DFT results

Al$_{3}$GaP$_{4}$ in P$\bar{4}$3m, +1.6% biaxial strain parallel to (111)
functional: HSE06@PBE
calculated smallest direct gap: 2.188 eV

sulvanite-type Cu$_{3}$NbS$_{4}$
functional: GW (G₀W₀@PBE)
calculated smallest direct gap: 2.876 eV

β-NaS in P6$_{3}$/mmc
functional: DFT-HSE06
calculated smallest direct gap: 2.367 eV

BiYO$_{2}$Te in I4mm
functional: DFT (LDA)
calculated smallest direct gap: 1.409 eV

Li$_{2}$BiNbO$_{6}$ in R3
functional: GW (G₀W₀@PBE)
calculated smallest direct gap: 2.840 eV

rhombohedral SbI3 in R-3, at 4 GPa
functional: PBEsol+D3(BJ)
calculated smallest direct gap: 1.751 eV
lab value: SbI3 (R-3) at ambient pressure: band gap = 2.3 eV

Te2GeO6 in P21/c
functional: GLLB-SC
calculated smallest direct gap: 6.173 eV

SnGeO4 in Cmmm
functional: DFT (LDA)
calculated smallest direct gap: 0.501 eV

Sr2ZrSnO6 in C2/m
functional: DFT (LDA)
calculated smallest direct gap: 3.736 eV

LaSbAl$_{2}$O$_{6}$ in R3
functional: DFT-PBE
calculated smallest direct gap: 3.383 eV

CrSe2 in P63/mmc, -2% biaxial strain in the (0001) plane
functional: PBE0
calculated smallest direct gap: 2.053 eV
lab value: CrSe2 (1H (trigonal prismatic) monolayer, P63/mmc): band gap = 0.75 eV (monolayer, film, nanostructure, scanning tunneling spectroscopy)

GeSi$_{4}$C$_{5}$ in R3m, in the SnSi$_{4}$C$_{5}$ lattice
functional: mBJ
calculated smallest direct gap: 4.217 eV

GeSi$_{11}$ in C2, +2.25% shear, axes [100] and [010]
functional: DFT-PBEsol
calculated smallest direct gap: 0.416 eV

cubic K$_{2}$PtBr$_{6}$
functional: PBE0@PBE
calculated smallest direct gap: 2.806 eV

rhombohedral AgBiSe$_{2}$ in R$\bar{3}$m
functional: PBE0
calculated smallest direct gap: 1.866 eV

SnSi$_{5}$C$_{6}$ in Cm, +1.2% biaxial strain parallel to (001)
functional: DFT-PBE
calculated smallest direct gap: 1.234 eV